According to WC, BaCaSi4 (P6/mmm) has a density of states within about 0.4 eV of the Fermi energy of 0.496 states/eV per atom.
According to HSE12s, MgCu2SiS2Se2 (C2, No. 5) has an electron band mass of 0.23 m0.
According to r2SCAN meta-GGA, HTT La2NiO4 has a V/N of 13.5 Å^3/atom. Experimentally, La2NiO4 (I4/mmm) has a volume of 13.52 Å³/atom (diffraction).
At the mBEEF level, Hg2Ge2PAs3 (P1, No. 1) (remark: doubtful: it includes the strain energy of another functional's geometry) shows an enthalpy of formation of -0.01 eV per atom.